Calculated properties

Within RPBE, barium iridate in Pm3̄m, #221 is found to have a unit-cell edge length a of 4.096 Å. Experiment gives it a = 4.101 Å (diffraction).
Ba2 Cl1 Cs1 S4 Sn1 in P2₁/c, #14 was studied in vdW-DF3-opt2, where its unit-cell edge length a equals 9.969 Å, its cell parameter along the b axis equals 8.818 Å, its c equals 12.464 Å and its lattice parameter β equals 90.78 °.
Within revPBE, Ba1 Hg1 Se2 in Pmc2₁, #26 is found to have a unit-cell edge length a of 4.486 Å, a cell parameter along the b axis of 15.378 Å and a c of 7.832 Å. Experiment gives it a = 4.358, b = 14.881, c = 7.59 Å (153 K, diffraction, on the paper's own axes).
face-centered cubic gold was studied in r²SCAN+rVV10, where its unit-cell edge length a equals 4.100 Å. When it is measured, a = 4.07 Å (cubic).
Heusler Ni₂TiAl was studied in optB88-vdW, where its unit-cell edge length a equals 5.885 Å. Experimentally, it has a = 5.85 Å (L2_1 (Heusler)).
perovskite lanthanum rhodate was studied in DFT-HSE06, where its unit-cell edge length a equals 5.712 Å, its cell parameter along the b axis equals 7.870 Å and its c equals 5.498 Å. Measurements on it find a = 5.7, b = 7.897, c = 5.524 Å (294 K, diffraction, on the paper's own axes).
Within DFT-PBE, EuCdGeS4 in Ama2 is found to have a unit-cell edge length a of 10.318 Å, a cell parameter along the b axis of 10.237 Å and a c of 6.497 Å.
B2 RuAl in Pm-3m was studied in DFT-PBE, where its unit-cell edge length a equals 3.004 Å. When it is measured, a = 2.992 Å (quoted from Fleischer et al.).
Cd1 Eu1 Ge1 Se4 in Ama2, #40 was studied in optB86b-vdW, where its unit-cell edge length a equals 10.635 Å, its cell parameter along the b axis equals 10.469 Å and its c equals 6.710 Å. Measurements on it find a = 10.752, b = 10.627, c = 6.674 Å (293 K, X-ray diffraction, on the paper's own axes).
hexagonal ReB2 in P63/mmc was studied in vdW-DF-cx, where its unit-cell edge length a equals 2.900 Å and its c equals 7.487 Å. When ReB2 (P63/mmc) is measured, a = 2.901, c = 7.482 Å (hexagonal ReB2 type, powder X-ray diffraction).
titanium trisulfide in P2₁/m, #11 was studied in DFT-r2SCAN, where its unit-cell edge length a equals 5.037 Å, its cell parameter along the b axis equals 3.415 Å, its c equals 9.045 Å and its lattice parameter β equals 97.43 °. Experimentally, it has a = 4.948, b = 3.379, c = 8.748 Å (single crystal, single-crystal X-ray diffraction, on the paper's own axes).
aluminum chloride in C2/m, #12 was studied in revPBE+D3, where its unit-cell edge length a equals 5.921 Å, its cell parameter along the b axis equals 10.250 Å, its c equals 6.112 Å and its lattice parameter β equals 108.44 °. Measurements on it find a = 5.914, b = 10.234, c = 6.148 Å (diffraction structure refinement, on the paper's own axes).
Within DFT-r2SCAN, ThOSe in P4/nmm is found to have a unit-cell edge length a of 4.038 Å and a c of 7.071 Å. In the lab, it shows a = 4.018, c = 7.02 Å (100 K, diffraction).
Within AM05, praseodymium scandate in Pnma, #62 is found to have a unit-cell edge length a of 5.783 Å, a cell parameter along the b axis of 8.016 Å and a c of 5.583 Å. In experiments on it, a = 5.78, b = 8.025, c = 5.608 Å (diffraction, on the paper's own axes).
orthorhombic ruthenium sesquisilicide was studied in vdW-DF2, where its unit-cell edge length a equals 11.452 Å, its cell parameter along the b axis equals 9.182 Å and its c equals 5.711 Å. Experimentally, Ru2Si3 (Pbcn) has a = 10.991, b = 8.905, c = 5.495 Å (diffraction, on the paper's own axes).
α-iron tetraphosphide in P2₁/c, #14 was studied in vdW-DF-cx, where its unit-cell edge length a equals 4.595 Å, its cell parameter along the b axis equals 13.606 Å, its c equals 6.966 Å and its lattice parameter β equals 101.51 °.
Within r²SCAN+D3, Ba2GdInSe5 in Cmc21 is found to have a unit-cell edge length a of 4.286 Å, a cell parameter along the b axis of 18.866 Å and a c of 13.324 Å. As measured, it has a = 4.269, b = 18.79, c = 13.269 Å (153 K, diffraction, on the paper's own axes).
spodumene (LiAlSi₂O₆) was studied in HSEsol, where its unit-cell edge length a equals 9.444 Å, its cell parameter along the b axis equals 8.335 Å, its c equals 5.192 Å and its lattice parameter β equals 110.43 °. In experiments on it, a = 9.465, b = 8.393, c = 5.219 Å (single crystal, single-crystal XRD at ambient pressure, on the paper's own axes).
Within RPBE, B1 thorium monocarbide is found to have a unit-cell edge length a of 5.377 Å. In experiments on ThC (Fm-3m), a = 5.34 Å (fcc).
Within DFT-r2SCAN, iseite (Mn₂Mo₃O₈) is found to have a unit-cell edge length a of 5.790 Å and a c of 10.236 Å. As measured, it has a = 5.797 Å (Zn2Mo3O8 type, hexagonal).
Cd12Ge17B8O58 in P-4 was studied in DFT (LDA), where its unit-cell edge length a equals 14.780 Å and its c equals 4.667 Å. Experiment gives Cd12Ge17B8O58 (P-4) a = 14.928, c = 4.697 Å (293 K, diffraction).
Within DFT-PBE, M'-type yttrium tantalate is found to have a unit-cell edge length a of 5.145 Å, a cell parameter along the b axis of 5.536 Å, a c of 5.333 Å and a lattice parameter β of 96.45 °. Measurements on YTaO4 (P2/c) find a = 5.108 Å (powder XRD, on the paper's own axes).
full-Heusler Cu₂MnIn was studied in r²SCANh, where its unit-cell edge length a equals 6.199 Å. Measurements on it find a = 6.206 Å (L21, 298 K).
Within optB88-vdW, alpha-V2O5 in Pmmn is found to have a unit-cell edge length a of 3.550 Å, a cell parameter along the b axis of 11.659 Å and a c of 4.327 Å. When it is measured, a = 11.493, b = 3.562, c = 4.369 Å (powder X-ray diffraction, on the paper's own axes).